Simulation summary

Experiment gives SO2 (Aea2) a highest zone-centre phonon of 1322 cm⁻¹ (infrared absorption). At the PBEsol level, SO2 (sulfurous anhydride) [Ima2] (remark: without LO-TO splitting) shows a highest Γ-point phonon frequency of 1290 cm-1.
At the HSE06 level, Hf2CuIn [P4/mmm] (remark: without LO-TO splitting) shows a highest Γ-point phonon frequency of 151 cm-1.
According to MACE-MPA-0 (machine-learned potential), TiW2Nb3C3 [R3] (remark: without LO-TO splitting) has a highest Γ-point phonon frequency of 583 cm-1.
According to r2SCAN, In2Al2PAs3 [P3m1] (remark: without LO-TO splitting) has a highest Γ-point phonon frequency of 426 cm-1.
According to PBEsol, Zr3TiBi2As2 [P3m1] (remark: without LO-TO splitting) has a highest Γ-point phonon frequency of 283 cm-1.
According to LDA, hcp palladium [P63/mmc] (remark: without LO-TO splitting) has a highest Γ-point phonon frequency of 232 cm-1.
According to r2SCAN, Ba4RhAsBrCl [P2/m] (-1% uniaxial strain along [010]) (remark: without LO-TO splitting) has a highest Γ-point phonon frequency of 155 cm-1.
At the HSE06 level, Hf2Ru [P-3m1] (remark: without LO-TO splitting) shows a highest Γ-point phonon frequency of 185 cm-1.
At the PET-OMAD-S (machine-learned potential) level, CaRhAl4Si2 [P4/mmm] (remark: without LO-TO splitting) shows a highest Γ-point phonon frequency of 448 cm-1.
According to PBEsol, ordered MgAs0.5P3.5 [P1] (under biaxial strain of -2% in the (001) plane) (remark: without LO-TO splitting) has a highest Γ-point phonon frequency of 477 cm-1.
At the r2SCAN level, Li2AcInSe3S [Cm] (remark: without LO-TO splitting) shows a highest Γ-point phonon frequency of 358 cm-1.
According to PET-MAD-S 1.6 (machine-learned potential), CsRb2NaF4 [Imm2] (remark: without LO-TO splitting) has a highest Γ-point phonon frequency of 320 cm-1.
At the r2SCAN level, SrMg2N2 [P-3m1] (under biaxial strain of +1% in the (0001) plane) (remark: without LO-TO splitting) shows a highest Γ-point phonon frequency of 506 cm-1.
At the HSE06 level, Mg6In2C [P4/mmm] (remark: without LO-TO splitting) shows a highest Γ-point phonon frequency of 549 cm-1.
According to r2SCAN, FeRhF6 [R-3] (remark: without LO-TO splitting) has a highest Γ-point phonon frequency of 590 cm-1.
At the HSE06 level, Heusler TaCo2Al (ε_[110] = -0.75%, uniaxial) (remark: without LO-TO splitting) shows a highest Γ-point phonon frequency of 325 cm-1.